Calculated properties

## tetragonal BaCuInSi2 [I-4m2, #119], fixed BaCuAlSi2 cell
HSE06 results
N(E) within ~0.2 eV of E_F: 0.139 states/eV per atom

## hexagonal MoAlB4 [P6/mmm, #191], -1.6% uniaxial deformation along [1-100]
r²SCAN results
wavenumber of the lowest-lying optical phonon at the Brillouin zone centre (negative if imaginary): 138.4 cm-1

## rhombohedral RbFeF6 [R-3m, #166], fixed RbRuF6 cell
LDA results
magnetic moment per atom: 0.4 μB per atom

## monoclinic NbPt [P2/m, #10], fixed NbCu cell
PBEsol results
wavenumber of the lowest-lying optical phonon at the Brillouin zone centre (negative if imaginary): 106.4 cm-1

## rhombohedral Ca2Rh3Zn [R-3m, #166]
r²SCAN results
volume per atom: 18 Å^3/atom

## monoclinic MoCu2Al [P2/m, #10], fixed TiCu2Al cell
PBEsol results
remark: doubtful
average Fermi velocity: 3.527 10⁵ m/s

## TiTa5Pt2 [P-4m2]
PBEsol results
wavenumber of the lowest-lying optical phonon at the Brillouin zone centre (negative if imaginary): 77.30 cm-1
ρ_ph(300 K) in the ab plane: 112.0 uOhm cm
c-axis electron-phonon resistivity at 300 K: 105.0 uOhm cm
dimensionless electron–phonon coupling λ_el-ph: 0.817
electronic MFP λ_e (T = 300 K): 2.882 nm

## tetragonal Mg2YIr2 [I4/mmm, #139]
HSE06 results
remark: without LO-TO splitting
highest-frequency Γ mode without LO–TO splitting: 350 cm-1

## tetragonal CsRbGeBr4 [I4mm, #107], under biaxial strain of -2% in the (110) plane
PBEsol results
remark: doubtful
average electronic part of the relative permittivity: 5.473
static refractive index n(0) averaged over directions: 2.339

## rhombohedral SbB4P3As2 [R3m, #160], under an applied pressure of 6 GPa
GFN1-xTB (tight binding) results
calculated E_g: 0.0 eV

## GeSn6C [P3m1], +2.4% biaxial strain in the (0001) plane, other dimensions held
HSE03 results
calculated E_g: 0.0 eV

## rhombohedral PtTe [R-3m, #166]
N12-SX results
N(E) within ~0.2 eV of E_F: 0.376 states/eV per atom
average Fermi velocity: 9.539 10⁵ m/s

## AlSiTe [R-3m]
OFR2 results
remark: doubtful: it includes the strain energy of another functional's geometry
formation energy per atom: -0.3 eV atom⁻¹

## rhombohedral K2FBr [R-3m, #166]
GW (G₀W₀@r2SCAN) results
calculated minimum direct band gap: 7.123 eV

## Sr2TaNbF14 [Pm]
SevenNet-0+D3(BJ) (machine-learned potential) results
Hill shear modulus: 26.94 GPa
modulus of elasticity (Hill average): 69.19 GPa
highest Γ-point phonon frequency of the simulation cell: 631.0 cm-1
isotropic Poisson ratio (VRH): 0.284
longitudinal sound speed in the polycrystalline material: 4.271 km s⁻¹
transverse acoustic velocity v_T in polycrystalline form: 2.345 km s⁻¹

## orthorhombic Ca2CoO3 [Immm, #71]
r²SCAN results
volume per atom: 12 Å^3/atom
experiment: Ca2CoO3 (Cm): volume = 19.71 Å³/atom (diffraction)

## tetragonal AgIn2PS2 [I-4m2, #119]
PBEsol results
remark: without LO-TO splitting
highest-frequency Γ mode without LO–TO splitting: 322 cm-1

## rhombohedral ZrGe4SiN8 [R3m, #160]
HISS results
calculated minimum direct band gap: 3.417 eV

## trigonal CaMg2Sb2 [P-3m1, #164], +3% equibiaxial strain in (0001), other strain components zero
PBEsol results
conduction-band effective mass: 0.29 m_0

## trigonal Ga2AlN2As [P3m1, #156]
PBEsol results
formation energy per atom: -0.4 eV atom⁻¹

## tetragonal La3Al [I4/mmm, #139]
r²SCAN results
N(E) within ~0.2 eV of E_F: 1.282 states/eV per atom
average Fermi velocity: 3.633 10⁵ m/s
directionally averaged bare plasma frequency: 4.384 eV
unscreened plasma energy in the basal plane: 4.494 eV
product of resistivity and electron mean free path, averaged over directions: 10.97 10⁻¹⁶ Ω m²
ρλ figure of merit for basal-plane transport: 10.54 10⁻¹⁶ Ω m²

## monoclinic Ag3BiSe4 [C2/m, #12]
HISS results
volume per atom: 23 Å^3/atom

## BiTeF [P3m1]
PBEsol+D3(BJ) results
remark: doubtful: it relaxed to a cell whose proportions differ from the given one's by over 8%
harmonic mean of the directional hole effective masses: 0.322 m_0
Hill shear modulus: 22.33 GPa
modulus of elasticity (Hill average): 58.85 GPa
C11: 120.0 GPa
C12: 58.27 GPa

## eta-AuSn4 [Ccce, #68], under biaxial strain of +1.6% in the (001) plane
MACE-MPA-0 (machine-learned potential) results
wavenumber of the lowest-lying optical phonon at the Brillouin zone centre (negative if imaginary): 18.78 cm-1